Simulation summary

GaP was studied in PBEsol, where its compression modulus equals 85 GPa. Measurements on it find a bulk modulus of 88.7 GPa (zincblende). Within PBEsol, GaAl2BN4 [I-42m] ((100) in-plane biaxial strain of +0.8%) is found to have a compression modulus of 223 GPa. Within r2SCAN, rock-salt TlCl [Fm-3m] is found to have a compression modulus of 22 GPa. In the lab, TlCl (cubic, Pm-3m) shows a bulk modulus of 23.56 GPa. Within PBEsol, alpha-Li2O is found to have a compression modulus of 83 GPa. Measurements on it find a bulk modulus of 82 GPa (300 K, from elastic constants by inelastic neutron scattering). Within PBEsol, MgGeO2 [R-3m] is found to have a compression modulus of 137 GPa. WTiC [I-4m2] was studied in PET-OMAD-S (machine-learned potential), where its compression modulus equals 208 GPa. Within PBEsol, InP (+2.4% uniaxial strain parallel to [111]) is found to have a compression modulus of 62 GPa. In the lab, unstrained InP (zincblende, F-43m) shows a bulk modulus of 72 GPa. Ga2PSb [P-4m2] was studied in PBEsol, where its compression modulus equals 65 GPa. Within LDA, Au is found to have a compression modulus of 191 GPa. In the lab, Au (Fm-3m) shows a bulk modulus of 180 GPa (fcc). Within PBEsol, W7Ta [Pm-3] is found to have a compression modulus of 301 GPa. Within r2SCAN, HfTaVC2 [R3m] is found to have a compression modulus of 224 GPa. TiTc [Pm-3m] was studied in LDA, where its compression modulus equals 235 GPa. ZrIr2Zn [Fm-3m] was studied in PET-OMAD-S (machine-learned potential), where its compression modulus equals 212 GPa. zinc-blende ZnS [F-43m] (at 6 GPa) was studied in PBEsol, where its compression modulus equals 106 GPa. In the lab, ZnS (sphalerite, F-43m) at ambient pressure shows a bulk modulus of 77.1 GPa (298 K, adiabatic). Within PBEsol, rutile SnO2 [P42/mnm] (initial structure: rutile) is found to have a compression modulus of 191 GPa. When SnO2 (P42/mnm) is measured, the bulk modulus is 212.3 GPa (single crystal, 298 K, ultrasonic pulse superposition). Ca2Pd2Ag [Immm] was studied in PBEsol, where its compression modulus equals 73 GPa.